{"formula": "ordered Hf0.5Ti0.5N", "sg": "P4/mmm", "xc": "r²SCAN", "formation energy from the elements [eV atom⁻¹]": -1.91}
{"formula": "BaAs2O6", "sg": "P-31m", "xc": "r²SCAN", "formation energy from the elements [eV atom⁻¹]": -1.91}
{"formula": "Y3Th2", "sg": "R-3m", "xc": "optB86b-vdW", "formation energy from the elements [eV atom⁻¹]": 0.02}
{"formula": "BaPd4Sn2", "sg": "I4/mcm", "xc": "r²SCAN", "formation energy from the elements [eV atom⁻¹]": -0.66}
{"formula": "C15b HfNi5", "xc": "r2SCAN+rVV10", "formation energy from the elements [eV atom⁻¹]": -0.32}
{"formula": "PbSnTe2", "sg": "P4/mmm", "xc": "r2SCAN+rVV10", "formation energy from the elements [eV atom⁻¹]": -0.38}
{"formula": "MgZr3Pd12", "sg": "P4/mmm", "xc": "r²SCAN", "formation energy from the elements [eV atom⁻¹]": -0.78}
{"formula": "RbSn2Sb2", "sg": "C2/m", "xc": "r2SCAN+rVV10", "formation energy from the elements [eV atom⁻¹]": -0.26}
{"formula": "Ti5O2", "sg": "C2/c", "xc": "r²SCAN", "formation energy from the elements [eV atom⁻¹]": -1.71}
{"formula": "Hf8C4N3", "sg": "C2/m", "xc": "r²SCAN", "formation energy from the elements [eV atom⁻¹]": -1.44}
{"formula": "CaBeSn2P4", "sg": "I-4", "xc": "B3LYP", "formation energy from the elements [eV atom⁻¹]": -0.37}
{"formula": "Sr3Cu4As4", "sg": "P-3m1", "xc": "r²SCAN", "formation energy from the elements [eV atom⁻¹]": -0.75}
{"formula": "tetraindium tritelluride", "sg": "Pnnm", "measured": "formation enthalpy -235.5 kJ/mol (powder, 298.15 K, bomb calorimetry of the reaction with Te to InTe)", "xc": "r2SCAN+rVV10", "formation energy from the elements [eV atom⁻¹]": -0.38}
{"formula": "chalcopyrite magnesium germanium diphosphide", "xc": "HSE06+D3", "formation energy from the elements [eV atom⁻¹]": -0.37}
{"formula": "Ba2CaRh", "sg": "C2/m", "xc": "r2SCAN+rVV10", "formation energy from the elements [eV atom⁻¹]": -0.18}
{"formula": "alpha-distrontium divanadate", "xc": "r²SCAN", "formation energy from the elements [eV atom⁻¹]": -3.03}
{"formula": "Gd3InN", "sg": "Pm-3m", "xc": "r²SCAN", "formation energy from the elements [eV atom⁻¹]": -1.08}
{"formula": "La4Pb2O", "sg": "I4/mmm", "xc": "r²SCAN", "formation energy from the elements [eV atom⁻¹]": -1.42}
{"formula": "BiTh2N2", "sg": "I4/mmm", "xc": "r²SCAN", "formation energy from the elements [eV atom⁻¹]": -1.72}
{"formula": "epsilon-cobalt monosilicide", "measured": "formation enthalpy -24 kcal/mol (FeSi type)", "xc": "r2SCAN+rVV10", "formation energy from the elements [eV atom⁻¹]": -0.50}
{"formula": "HfNbInC", "sg": "P6_3mc", "xc": "r²SCAN", "formation energy from the elements [eV atom⁻¹]": -0.68}
{"formula": "MgGeTeO6", "sg": "P-31c", "xc": "r²SCAN", "formation energy from the elements [eV atom⁻¹]": -1.81}
{"formula": "cadmium hydroxide chloride", "sg": "P6_3mc", "measured": "formation enthalpy -119 kcal/mol, or -1.29 eV/atom (298 K)", "xc": "HSE06+D3", "formation energy from the elements [eV atom⁻¹]": -1.23}
{"formula": "strontium monoaluminate", "sg": "P2_1/c", "measured": "SrAl2O4 (α, P21): formation enthalpy -2338.9 kJ/mol, or -3.463 eV/atom (298 K)", "xc": "HSE", "formation energy from the elements [eV atom⁻¹]": -3.17}
{"formula": "Sr3Ti5O12", "sg": "Ia-3d", "xc": "r2SCAN+U", "formation energy from the elements [eV atom⁻¹]": -3.35}
{"formula": "PdP2O6", "sg": "Pmna", "xc": "r²SCAN", "formation energy from the elements [eV atom⁻¹]": -1.87}
{"formula": "Pt4Ag7", "sg": "Cm", "xc": "r²SCAN", "formation energy from the elements [eV atom⁻¹]": -0.03}
{"formula": "La2GeCl2", "sg": "P-3m1", "xc": "r²SCAN", "formation energy from the elements [eV atom⁻¹]": -1.99}
{"formula": "half-Heusler YNiBi", "sg": "F-43m", "xc": "r2SCAN+rVV10", "formation energy from the elements [eV atom⁻¹]": -0.77}
{"formula": "columbite-type tin(IV) oxide", "measured": "SnO2 (P42/mnm): formation enthalpy -577.6 kJ/mol (298 K)", "xc": "r²SCAN", "formation energy from the elements [eV atom⁻¹]": -1.85}
{"formula": "LiFeAs", "sg": "P4/nmm", "xc": "r²SCAN", "formation energy from the elements [eV atom⁻¹]": -0.49}
{"formula": "LiLa3Ti4O12", "sg": "Cm", "xc": "r2SCAN+rVV10", "formation energy from the elements [eV atom⁻¹]": -3.51}